RuZrSi (space group P-62m, no. 189); DFT-r2SCAN; DOS(EF): 0.43 per eV per atom
Fe4MnHf (space group F-43m, no. 216); DFT-r2SCAN; Hf 5d orbital occupancy per atom: 3.3; centre of gravity of the occupied Hf 5d states with respect to the Fermi energy: -1.99 eV; Mn 3d orbital occupancy per atom: 5.7; centre of gravity of the occupied Mn 3d states with respect to the Fermi energy: -1.90 eV; Fe 3d orbital occupancy per atom: 6.8; centre of gravity of the occupied Fe 3d states with respect to the Fermi energy: -1.98 eV
NiRb3F7 (space group P4/mbm, no. 127); r²SCAN+U; cell volume per atom: 16.7 Å^3/atom [measured: volume = 16.95 Å³/atom (diffraction)]
Tc2La5O12 (space group C2/m, no. 12); r²SCAN shifted to the HSE06 gap; 589 nm refractive index for polarization 8° off the c-axis: 2.30; real part of the refractive index at 589 nm with the electric field 4° off the b axis: 2.65; refractive index at 589 nm nearly normal to the bc plane: 2.74
PbICl (space group Pnma, no. 62); r²SCAN+rVV10; Vzz(Pb): 5.85 ×10²¹ V/m²; EFG asymmetry parameter η at the Pb site: 0.05; Vzz(I): -11.4 ×10²¹ V/m²; EFG asymmetry parameter η at the I site: 0.05; I quadrupolar coupling constant CQ (absolute value): 190 MHz; highest zero-field quadrupole resonance frequency of the I nuclei: 57.0 MHz
BiNi2O4 (space group Fd-3m); r²SCAN+U (remark: metallic, and in good metals electrons carry most of the heat); ratio of bulk to shear moduli (K/G): 5.17; vl: 5.10 km s⁻¹; transverse sound velocity: 2.00 km s⁻¹; average elastic wave velocity vm: 2.27 km s⁻¹; θD: 294 K; theoretical minimum κL: 0.96 W m-1 K-1
Al3Y10Sb3 (space group P-62m, no. 189), 121Sb Mössbauer parameters; DFT-r2SCAN; δIS (Sb, rel. to InSb): 1.54 mm/s; Mössbauer quadrupole coupling of antimony: -4.43 mm/s; Vzz(Sb): 10.1 ×10²¹ V/m²; EFG asymmetry parameter η at the Sb site: 0.26
ZnRuCrNb (space group F-43m, no. 216), 99Ru Mössbauer parameters; DFT-r2SCAN; ruthenium isomer shift referenced to metallic ruthenium: -0.20 mm/s; Mössbauer quadrupole coupling of ruthenium: 0.00 mm/s
Sn2Ni5Li5O12 (space group C2, no. 5); DFT-HSE06; max abs(m) in Ni atomic spheres: 1.69 Bohr magnetons; max abs(m) in O atomic spheres: 0.13 Bohr magnetons
Ga3FeSr (space group Pm-3m, no. 221); DFT-r2SCAN; Fe 3d orbital occupancy per atom: 6.9; centre of gravity of the occupied Fe 3d states with respect to the Fermi energy: -2.94 eV; Ga 4s orbital occupancy per atom: 1.3; centre of gravity of the occupied Ga 4s states with respect to the Fermi energy: -6.54 eV; Ga 4p orbital occupancy per atom: 2.3; centre of gravity of the occupied Ga 4p states with respect to the Fermi energy: -2.99 eV
Sr2Pt4Zn3In (space group P-4m2); DFT-r2SCAN; spectral width of the hyperbolic regime: 0.00 eV; average interband contribution to Im(ε) in the 800–2500 nm range: 39
yaroshevskite (V4Cu9O18Cl2); DFT-r2SCAN; elastic constant C11: 163 GPa; elastic constant C12: 53.6 GPa; elastic constant C13: 42.8 GPa; elastic constant C22: 103 GPa; elastic constant C23: 42.9 GPa; elastic constant C33: 84.3 GPa